DFT results

With DFT-PBEsol, we obtain for c-BN (pressurized to 4 GPa) (remark: without LO-TO splitting) a top optical phonon of 1062 cm-1. In the lab, BN (zinc blende (cubic), F-43m) at ambient pressure shows a highest zone-centre phonon of 1056 cm⁻¹ (Raman scattering). Calculations on B2 OsTi (Pm-3m, #221) with DFT (LDA) yield a volume of 14 Å³/atom. Measurements on it find a volume of 14.61 Å³/atom (diffraction). With WC, we obtain for cubic BAs (F-43m, #216) a theoretical band gap of 1.3 eV. As measured, it has a band gap of 1.81 eV (cubic). With DFT-PBEsol, we obtain for FeSi-type CoSi (remark: without LO-TO splitting) a top optical phonon of 441 cm-1. In experiments on it, the highest zone-centre phonon is 420 cm⁻¹ (single crystal, infrared reflectivity). With DFT-PBE, we obtain for SbCuS2 (P3m1, #156) a volume of 21 Å³/atom. In experiments on SbCuS2 (Pnma), the volume is 20.70 Å³/atom (diffraction). With DFT-r2SCAN, we obtain for intermetallic AuPd2Sn (P-6m2, #187) a density of states within about 0.2 eV of the Fermi level of 0.302 states/eV per atom, a mean Fermi velocity of 7.122 10⁵ m/s, a Drude plasma energy (mean over directions) of 5.021 eV, a Drude plasma energy (in the basal plane) of 4.661 eV, a Drude plasma energy (along c) of 5.674 eV and a resistivity times mean free path, ρλ (mean over directions) of 16.25 10⁻¹⁶ Ω m². Calculations on HfTa3C4 (hafnium tantalum carbide) (P4/mmm, #123) (at the lattice parameters of HfZr3C4) with DFT-PBEsol yield a density of states within about 0.2 eV of the Fermi level of 0.345 states/eV per atom. Calculations on zinc-blende CdTe (uniaxially strained by +3% along [001], zero transverse strain) with PET-OMat-S (machine-learned potential) yield an energy relative to the unstrained cell of 4.545 meV/atom and a uniaxial stress, positive in tension of 1.313 GPa. Calculations on CdO (Fm-3m) with DFT-PBE (remark: without LO-TO splitting) yield a top optical phonon of 235 cm-1. In the lab, CdO (Fm-3m) shows a highest zone-centre phonon of 262 cm⁻¹ (rocksalt, infrared measurements). With MACE-MPA-0 (machine-learned potential), we obtain for intermetallic IrRhAl2 (P4/mmm, #123) a lowest optical phonon at the zone centre (negative if imaginary) of 128.7 cm⁻¹. Calculations on ZnSiN2 (P3m1, #156) (biaxially strained by -2% in the (0001) plane) with mBJ yield a hole mass (harmonic mean over directions) of 0.858 m_e. With GFN1-xTB (tight binding), we obtain for hcp Ru (pressurized to 3 GPa) a volume of 14 Å³/atom. As measured, Ru (P63/mmc) at ambient pressure has a volume of 13.57 Å³/atom (diffraction). Calculations on Mo2CAl (P-6m2, #187) (at the lattice parameters of Mo2CSi) with DFT-PBEsol yield a density of states within about 0.2 eV of the Fermi level of 0.526 states/eV per atom, a mean Fermi velocity of 3.785 10⁵ m/s, a Drude plasma energy (mean over directions) of 4.496 eV, a Drude plasma energy (in the basal plane) of 5.136 eV, a Drude plasma energy (along c) of 2.809 eV and a resistivity times mean free path, ρλ (mean over directions) of 10.59 10⁻¹⁶ Ω m². With DFT-PBEsol, we obtain for hexagonal LaCl3 (P63/m) (-4.5% biaxial strain in the (0001) plane, other dimensions held) a mean distance to the nearest neighbour of 2.840 Å, a shortest distance from Cl to its first shell of neighbours of 2.840 Å and a longest distance from Cl to its first shell of neighbours of 2.890 Å. With DFT-PBE, we obtain for ZnTe (zinc telluride) (F-43m, #216) (biaxially strained by -1% in the (110) plane) a hole mass (harmonic mean over directions) of 0.197 m_e. In experiments on unstrained ZnTe (zinc blende, F-43m), the hole mass is 0.6 m_e (single value). Calculations on B1 TiC (+2.25% [110]/[001] shear strain) with DFT-PBE yield a density of states within about 0.2 eV of the Fermi level of 0.153 states/eV per atom, a mean Fermi velocity of 5.391 10⁵ m/s, a Drude plasma energy (mean over directions) of 3.590 eV, a resistivity times mean free path, ρλ (mean over directions) of 23.46 10⁻¹⁶ Ω m², an energy relative to the unstrained cell of 2.573 meV/atom and a shear stress of 3.668 GPa. With DFT-PBEsol, we obtain for MoSi2-type Hf2Cu (I4/mmm) an elastic constant C13 of 103.7 GPa, an elastic constant C33 of 175.9 GPa, an elastic constant C44 of 76.83 GPa, a Poisson's ratio (Hill average) of 0.299, a longitudinal speed of sound in a polycrystal of 4.053 km/s and a transverse speed of sound in a polycrystal of 2.168 km/s. Calculations on HfRuPtSi2 (I-4m2) with PBE+SOC (remark: doubtful: it includes the strain energy of another functional's geometry) yield an energy of formation of -0.8 eV/atom. Calculations on Nb3MoN4 (niobium molybdenum nitride) (P-6m2, #187) with SevenNet-0 (machine-learned potential) yield an elastic constant C44 of 96.11 GPa, a Poisson's ratio (Hill average) of 0.388, a longitudinal speed of sound in a polycrystal of 6.663 km/s, a transverse speed of sound in a polycrystal of 2.846 km/s and an elastic Debye temperature of 433.1 K. Calculations on fluorite-type Ga2Au with DFT-PBEsol yield an energy of formation of -0.2 eV/atom. With DFT-r2SCAN, we obtain for cubic CdCsCl3 (Pm-3m, #221) (pressurized to 0.5 GPa) a volume of 29 Å³/atom. In the lab, CdCsCl3 (Pm-3m) at ambient pressure shows a volume of 28.12 Å³/atom (diffraction). With DFT-r2SCAN, we obtain for TiTa2C3 (titanium tantalum carbide) (P-3m1, #164) a volume of 11 Å³/atom. With SevenNet-l3i5 (machine-learned potential), we obtain for WMoGe (tungsten molybdenum germanide) (I-4m2, #119) a volume of 17 Å³/atom. With HSE06@PBE, we obtain for InAl2P2As (I-4m2) a theoretical smallest direct gap of 2.524 eV.